rVV10 predicts that Ta$_2$Re$_2$S$_7$Se (space group P3m1) (remark: without LO-TO splitting) has a highest Γ-point phonon frequency of 381 1/cm.

LDA predicts that CsKH$_2$I$_4$ (space group I422) (remark: without LO-TO splitting) has a highest Γ-point phonon frequency of 1021 1/cm.

r²SCAN predicts that AlVO$_4$ (space group F-43m) (-1% equibiaxial strain in (001)) (remark: without LO-TO splitting) has a highest Γ-point phonon frequency of 1062 1/cm.

PET-OMAD-S (machine-learned potential) predicts that hexagonal WN (space group P-6m2) (remark: without LO-TO splitting) has a highest Γ-point phonon frequency of 466 1/cm.

r²SCAN predicts that SbCoF$_6$ (space group R-3) (remark: doubtful: the run may have ended in a false, metastable or unconverged electronic or spin state; without LO-TO splitting) has a highest Γ-point phonon frequency of 566 1/cm.

r2SCAN+D3(BJ) predicts that 3R-MoS2 (space group R3m) (+2% uniaxial strain along [1-100], other dimensions held) (remark: without LO-TO splitting) has a highest Γ-point phonon frequency of 466 1/cm. In the lab, unstrained MoS2 (P63/mmc) shows a highest zone-centre phonon of 470 cm⁻¹ (300 K, infrared reflectivity).

r2SCAN+D3(BJ) gives ThOHBr (space group R-3m) (with the lattice vectors of ThOHCl) (remark: without LO-TO splitting) a highest Γ-point phonon frequency of 1326 1/cm.

PBEsol gives CsRbTe (space group P4/nmm) (remark: without LO-TO splitting) a highest Γ-point phonon frequency of 82 1/cm.